Simulation summary

At the DFT-r2SCAN level, Ba2ZrIrO6 [Fm-3m] shows an Ir-site μ_spin magnitude (incl. SOC) of 0.07 μB and a net spin magnetic moment including spin–orbit interaction of 0.15 μB per formula unit. According to DFT-r2SCAN, La4CoSb [P21/m] has a magnitude of the Sb quadrupole coupling constant of 83.0 MHz and a highest-frequency Sb NQR line of 24.9 MHz. At the G₀W₀@HSE06 level, AgSbO3 [Fd-3m] (on the r2SCAN structure) shows a calculated band gap of 3.24 eV. When it is measured, the band gap is 2.3 eV (powder, spectroscopic ellipsometry). According to r2SCAN+SOC, C5H9Br4FeN2 [P21] has a Fe orbital magnetic moment (spin quantization axis along [−0.60 0 1]) of 0.064 μB and a Fe orbital magnetic moment (spin quantization axis along [1 0 0.64]) of 0.063 μB. According to r2SCAN+rVV10 with HSE06 band edges, a fluorine-on-tellurium substitution in Ba2OTe [P4/nmm] has a donor ionization energy (+/0) of 0.21 eV. According to r2SCAN with HSE06 band edges, a tantalum-on-niobium substitution in Nb2O2(SO4)3 [Pna21] (4a (0.06, 0.12, 0), allowed μ_i giving the lowest defect ΔH_f) has a formation energy (charge +1, Fermi level at VBM) of -1.47 eV and a formation energy (charge 0, Fermi level at VBM) of -0.04 eV. According to r2SCAN+rVV10, BaGa2GeSe6 [P1] has an rms atomic displacement of barium per Cartesian direction at 298 K of 0.156 angstrom, an rms atomic displacement of gallium per Cartesian direction at 298 K of 0.109 angstrom, an rms atomic displacement of germanium per Cartesian direction at 298 K of 0.103 angstrom and an rms atomic displacement of selenium per Cartesian direction at 298 K of 0.114 angstrom. According to r2SCAN+SOC, FeAuAl2 [P4/mmm] has a Fe orbital magnetic moment (spin quantization axis along c) of 0.031 μB, an Au orbital magnetic moment (spin quantization axis along c) of 0.005 μB, a m_orb(Fe) for M ∥ a of 0.037 μB and a m_orb(Au) for M ∥ a of 0.012 μB. At the r2SCAN+U level, Y2Co(SO4)2(TeO3)2 [P-1] (absolute temperature 300 K) shows a frequency ω at which the normalized cumulative κ_L reaches 90% of 188 1/cm. At the HSE06+SOC level, p-type carriers in Li4Ba3Sb4 [Immm] shows a thermoelectric power at 600 K and a carrier density of 1e+18 cm⁻³ of -1 μV/K. According to r2SCAN+rVV10, the 197Au Mössbauer spectrum of C14H16AuS6 [P-1] has an Au Mössbauer ΔE_Q of 1.61 mm/s, an electric field gradient V_zz at Au of 14.0 ×10²¹ V/m² and an asymmetry parameter of the electric field gradient at Au of 0.74. According to DFT-r2SCAN, CaAu2S2 [I41/amd] has an electric field gradient V_zz at Au of -46.1 ×10²¹ V/m² and an asymmetry parameter of the electric field gradient at Au of 0.36. At the HSE06+SOC level, electrons in La2MgGeO6 [R-3] shows a thermoelectric power at 900 K and a carrier density of 1e+18 cm⁻³ of -704 μV/K, a thermoelectric power at 900 K and a carrier density of 1e+19 cm⁻³ of -506 μV/K, a thermoelectric power at 900 K and a carrier density of 1e+20 cm⁻³ of -308 μV/K and a thermoelectric power at 900 K and a carrier density of 1e+21 cm⁻³ of -126 μV/K. At the r2SCAN+rVV10 level, Y7Te2 [Pnma] shows an interstitial electron count per f.u. of 0.15. According to DFT-r2SCAN, ScAu2In [P4/mmm] has a magnitude of the Au quadrupole coupling constant of 96.3 MHz and a highest-frequency Au NQR line of 48.2 MHz. At the r2SCAN+SOC level, VMnAl [I4mm] shows a magnetocrystalline anisotropy constant of -0.21 MJ/m³ and a magnetocrystalline energy of -0.027 meV per magnetic atom. According to r2SCAN+SOC, Ti6FeCo [I4/mmm] has a magnetocrystalline anisotropy constant of -0.10 MJ/m³ and a magnetocrystalline energy of -0.038 meV per magnetic atom. At the DFT-r2SCAN level, YbPO4 [I41/amd] shows a 5d orbital population per Yb atom (occupied states) of 1.2, an Yb 5d-band center vs. VBM (occupied states) of -3.70 eV, a 4f orbital population per Yb atom (occupied states) of 13, an Yb 4f-band center vs. VBM (occupied states) of -1.35 eV, a 3p orbital population per P atom (occupied states) of 1.0 and a P 3p-band center vs. VBM (occupied states) of -5.29 eV. At the DFT-r2SCAN level, ScTi4Zn5 [P4/mmm] (remark: The state that began with all its spins parallel has moments of quite other sizes and reversed spins on Ti2, and lies 16 meV per spin above this order in r2SCAN, which is far less than spins in those directions do in the model. So its spins don't follow the model, and none of these values can be relied on) shows an AFM–PM transition temperature T_N of 151 K, a T_MF of 268 K, an energy span of the magnon dispersion of 387 meV and a maximum spin-wave velocity of 50 km s⁻¹. According to r2SCAN with HSE06 band edges, Mn on Zn's site in ZnAlAsS [R3m] (in the growth that favours it most) has a defect formation energy E^f for a mid-gap Fermi level of 0.14 eV. At the r2SCAN with HSE06 band edges level, Nb on Th's site in Rb4ThMo4O16 [C2/c] (in the growth that favours it most) (remark: further charges may be stable) shows a formation energy (charge +1, Fermi level at VBM) of -2.00 eV, a formation energy (charge 0, Fermi level at VBM) of 1.68 eV, a formation energy (charge -1, Fermi level at VBM) of 6.06 eV and a formation energy (charge -2, Fermi level at VBM) of 11.17 eV. At the r2SCAN+rVV10 level, the 197Au Mössbauer spectrum of FrAuThTe3 [Cmcm] shows an Au Mössbauer ΔE_Q of -0.38 mm/s, an electric field gradient V_zz at Au of -3.60 ×10²¹ V/m² and an asymmetry parameter of the electric field gradient at Au of 0.01. At the r2SCAN+rVV10 level, the 197Au Mössbauer spectrum of RbLa2AuS4 [Cmcm] shows an Au Mössbauer ΔE_Q of -0.96 mm/s, an electric field gradient V_zz at Au of -8.47 ×10²¹ V/m² and an asymmetry parameter of the electric field gradient at Au of 0.66. According to r2SCAN with HSE06 band edges, W on Ta's site in AlTaO4 [I41md] (in the growth that favours it most) has a formation energy (charge +1, Fermi level at VBM) of -2.35 eV, a formation energy (charge 0, Fermi level at VBM) of 0.58 eV and a formation energy (charge -1, Fermi level at VBM) of 4.50 eV.